{"compound": "Hf4CN(010) surface", "space_group": "Cmmm, #65", "system": "3.8 Å thick layer", "method": "DFT-LDA", "remark": "doubtful: it includes the strain energy of another functional's geometry", "surface energy per unit area [J m⁻²]": 2.60}
{"compound": "InSbSTe2", "space_group": "R3m", "system": "As substituting for Te (6-fold site), 1 in 14", "method": "r2SCAN+D4", "remark": "doubtful: the cells may differ in a second way, such as a distortion that only some of them made, so their differences needn't come from the stated change", "substitutional energy [eV]": 0.48}
{"compound": "δ′-Ti2N", "space_group": "I41/amd, #141", "system": "neutral vacancy on the N sublattice, Ti-rich environment, 30 atoms per supercell", "method": "DFT-LDA", "remark": "doubtful: it includes the strain energy of another functional's geometry", "defect formation energy [eV]": 0.78}
{"compound": "MoPt2-type VPt2(010) surface", "system": "9.6 Å thick layer", "method": "DFT (PBEsol)", "electronic DOS in a window of about ±0.2 eV centered on the Fermi energy [states/eV per atom]": 1.203}
{"compound": "In5P3As2", "space_group": "R3m, #160", "method": "DFT (PBEsol)", "remark": "doubtful: the gap is so narrow that the bands may be crossed or inverted", "calculated E_g^dir [eV]": 0.035, "experiment": "In5P3As2 (alloy, F-43m): band gap = 0.93 eV (film, 4 K, photoluminescence)"}
{"compound": "MgCdZnS3", "space_group": "C2221, #20", "method": "PET-OMAD-S (machine-learned potential)", "Voigt–Reuss–Hill shear modulus [GPa]": 20.61, "Hill Young's modulus E_H [GPa]": 55.77, "maximum phonon frequency at Γ (simulation cell) [cm⁻¹]": 370.1, "Cd2ZnS3–Mg2ZnS3 mixing energy (I-4m2 endmembers as reference) [meV per atom]": -0.846, "Voigt-Reuss-Hill Poisson ratio ν_VRH": 0.353, "longitudinal sound velocity v_l (polycrystalline) [km/s]": 4.919}
{"compound": "Cu3Sn", "space_group": "P63/mmc", "method": "MACE-MPA-0 (machine-learned potential)", "mean atomic volume [Å^3/atom]": 14.5, "experiment": "Cu3Sn (Cmcm): volume = 14.29 Å³/atom (293 K, diffraction)"}
{"compound": "Cd2As3I(001) surface", "space_group": "C2/c, #15", "system": "7.8 Å thick layer", "method": "DFT (PBEsol)", "electron affinity (EA) [eV]": 4.40}
{"compound": "GaAl2As3", "space_group": "Imm2", "system": "(100) surface, 8.0 Å film", "method": "DFT (PBE)", "E_vac − E_VBM [eV]": 5.23}
{"compound": "BaSrCa2N2Cl2", "space_group": "R3m", "system": "Te substituting for Cl (next to 3 Ca and 3 Sr), 1 in 8", "method": "DFT (PBE)", "net spin magnetisation per cell [μ_B]": 1, "largest atomic spin magnetic moment [μ_B]": 0.169}
{"compound": "HfZrTiSiO8", "space_group": "P2, #3", "method": "DFT (PBEsol)", "average electronic part of the relative permittivity": 4.758, "directionally averaged long-wavelength refractive index": 2.181}
{"compound": "breithauptite (NiSb)", "system": "substitutional Ge on the Sb site, 1 of 16 replaced", "method": "DFT (PBEsol)", "electronic DOS in a window of about ±0.4 eV centered on the Fermi energy [states/eV per atom]": 0.514}